Calculated properties

In the lab, NbN (phase not stated) shows a formation enthalpy of -59 kcal/mol (298 K). We ran HSE06+D3 on cubic niobium(III) nitride and found that its formation enthalpy is -1.2 eV per atom. We ran vdW-DF3-opt2 on 413 MAX phase AlTi4N3 and found that its formation enthalpy is -1.7 eV per atom. We ran r²SCAN-L on Na2Ga2GeS6 [Fdd2] and found that its formation enthalpy is -0.9 eV per atom. When cubic perovskite thallium manganese trichloride is calculated with PBE+U, the formation enthalpy is -1.5 eV per atom. We ran RPBE on ZnSc2S4 thiospinel and found that its formation enthalpy is -1.5 eV per atom. We ran r²SCAN+rVV10, corrected for spin-orbit coupling on K1 O6 Os2 [Fd-3m] and found that its formation enthalpy is -1.3 eV per atom. We ran optB88-vdW on Heusler Pd2ZrAl [Fm-3m] and found that its formation enthalpy is -0.8 eV per atom. When B1 Li2 Pd3 [P4_332] is calculated with optB86b-vdW, the formation enthalpy is -0.4 eV per atom. Experimentally, NiCr2O4 (Fd-3m) has a formation enthalpy of -1375.7 kJ/mol (cubic, 298 K). When nichromite (nickel(II) chromite) is calculated with r²SCANh, the formation enthalpy is -2.2 eV per atom. When In4Te3 (Pnnm) is measured, the formation enthalpy is -235.5 kJ/mol (powder, 298.15 K, bomb calorimetry of the reaction with Te to InTe). When tetraindium tritelluride [Pnnm] is calculated with rVV10, the formation enthalpy is -0.3 eV per atom. When tetragonal CsPb2Br5 is calculated with DFT (LDA), the formation enthalpy is -1.2 eV per atom. We ran MS2 on As2 Cd4 I3 [Pa-3] and found that its formation enthalpy is -0.3 eV per atom. Experiment gives CrCl2 (Pnnm) a formation enthalpy of -94.5 kcal/mol (orthorhombic, 298 K). When chromium dichloride [Pnnm] is calculated with DFT (PBEsol), the formation enthalpy is -0.9 eV per atom. We ran RPBE on barium chromate(V) [R-3m] and found that its formation enthalpy is -2.4 eV per atom. Measurements on K3AlF6 (tetragonal, I41/a) find a formation enthalpy of -3326.3 kJ/mol (298 K). When beta-tripotassium hexafluoroaluminate [I4/m] is calculated with hybrid DFT (HSE06), the formation enthalpy is -3.3 eV per atom. When YSb (Fm-3m) is measured, the formation enthalpy is -50 kcal/mol (NaCl type). When rock salt yttrium monoantimonide is calculated with vdW-DF-cx, the formation enthalpy is -1.2 eV per atom.